Calculated properties

compound, symmetry, case, functional, remark, result, expt.
Ag1 Al1 Se2, P6_3/mmc, -, DSH, -, calculated minimum direct band gap 2.224 eV, "Ag1 Al1 Se2 (I-42d): band gap = 2.7 eV (powder, diffuse reflectance)"
n = 2 Ruddlesden–Popper Sr3Ti2O7, -, shear strain of +2.25% between the [100] and [001] directions, GW (G0W0 from r2SCAN), -, calculated minimum direct band gap 3.965 eV, -
ordered Na3InAs1.5P0.5, Cm, -, DSH, -, calculated minimum direct band gap 1.420 eV, -
ordered Ge0.5Si0.5C, P-4m2, under 8 GPa pressure, GLLB-SC, -, calculated minimum direct band gap 2.894 eV, -
HfO2, P42/nmc, -2.4% biaxial strain in the (001) plane, HSE06 hybrid DFT, -, calculated minimum direct band gap 6.482 eV, "unstrained HfO2 (monoclinic, P21/c): smallest direct gap = 5.61 eV (powder, 300 K, diffuse reflectance)"
ordered Mg0.75Zn0.25O, P4/mmm, uniaxially strained by -4.5% along [100], B1WC, -, calculated minimum direct band gap 5.043 eV, -
F1 Ir1 S1, P3m1, under 4 GPa pressure, r2SCAN+D3(BJ), -, calculated minimum direct band gap 2.244 eV, -
SrMg2H6, P4/mmm, -, N12, -, calculated minimum direct band gap 2.764 eV, -
Ga2BiSbO8, Immm, on the lattice of Al2BiSbO8, HISS+SOC, -, calculated minimum direct band gap 3.765 eV, -
ordered In0.2Ga0.4Al0.4N, R3m, -, TPSS, -, calculated minimum direct band gap 0.839 eV, -
B1 YN, -, -, QSGW, -, calculated minimum direct band gap 1.859 eV, "smallest direct gap = 1.45 eV (powder, optical absorption edge)"
CsSnCl2Br, Cm, -, GGA-PBEsol, -, calculated minimum direct band gap 1.186 eV, "CsSnCl2Br (alloy, Pm-3m): band gap = 2.42 eV (diffuse reflectance)"
Li2InO2F, P-3m1, -, HSE06 hybrid DFT, -, calculated minimum direct band gap 4.626 eV, -
ordered W0.75Mo0.25SO, Pm, "uniaxially strained by -3% along [100], zero transverse strain", HSE06+D3(BJ), -, calculated minimum direct band gap 1.911 eV, -
F6 In1 Rh1, R-3, -, HSE06 hybrid DFT, -, calculated minimum direct band gap 3.842 eV; mh* (harmonic average over directions) 4.700 m₀; polycrystalline shear modulus in the Voigt-Reuss-Hill approximation 28.13 GPa; Young's modulus (Voigt–Reuss–Hill average) 64.06 GPa; elastic stiffness constant C11 57.77 GPa; elastic stiffness constant C12 -6.37 GPa, -
Sr4Ga6O12Te, I-43m, -, PBEsol+D3(BJ), -, calculated minimum direct band gap 2.079 eV, -
Ga2 In1 N3, Imm2, +2% (100) biaxial strain, r2SCAN meta-GGA, -, calculated minimum direct band gap 0.768 eV, -
Ba4BiSb3O10, P1, -, HISS, -, calculated minimum direct band gap 3.207 eV, -
Al2 Si1 Te1, I-42d, -, DD-r2SCANH, -, calculated minimum direct band gap 1.720 eV, -
α-AgGaO2, R-3m, "uniaxially strained by -3% along [0001], zero transverse strain", TASK, -, calculated minimum direct band gap 3.337 eV, "unstrained AgGaO2 (β, Pna21): band gap = 2.1 eV"
Ga1 In1 S1 Se2, Cc, "(010) plane strained biaxially by -1.5%, remaining dimensions unchanged", r2SCAN meta-GGA, -, calculated minimum direct band gap 1.571 eV, -
Al2 S3, Imm2, cell parameters taken from Al2Se3, DSH, -, calculated minimum direct band gap 4.073 eV, "unstrained Al2 S3 (α, P61): band gap = 4.1 eV (300 K)"
ordered Mg0.5Cd0.5Se0.5S0.5, Pmm2, -0.75% (001) biaxial strain, HSE03, -, calculated minimum direct band gap 1.792 eV; E(ε) − E(0) 1.015 meV/atom; mean in-plane normal stress in the tension-positive convention -1.067 GPa, -
La3 S8 Y1, P1, -, HSE06 hybrid DFT, -, calculated minimum direct band gap 2.946 eV, -
wurtzite GaN, P63mc, -, DFT-LDA, -, calculated minimum direct band gap 1.973 eV, "band gap = 3.4 eV (wurtzite, at Γ)"
C2 Cu1 N3, Cmcm, -, RS-DDH, -, calculated minimum direct band gap 4.053 eV, -
Sb4Se4BrCl3, P3m1, -1.2% uniaxial strain along [1-100], DFT-LDA, -, calculated minimum direct band gap 0.851 eV, -
CaZnOTe, P63mc, on the lattice of SrZnOTe, DD-RSH-CAM, -, calculated minimum direct band gap 2.774 eV, -
WMo3SSe7, P3m1, at 3 GPa, DFT-LDA, -, calculated minimum direct band gap 0.988 eV, -
ordered Sn0.125Ge0.75Si0.125, R3m, -, HSE06 hybrid DFT, doubtful, calculated minimum direct band gap 0.230 eV, -
Br6 Ca1 Sr2, R-3m, -, HSE06 hybrid DFT, -, calculated minimum direct band gap 5.558 eV, -
ordered Mg0.5Cd0.5S0.5Te0.5, Pmm2, -4.5% (001) biaxial strain, HSE06 hybrid DFT, -, calculated minimum direct band gap 1.759 eV, -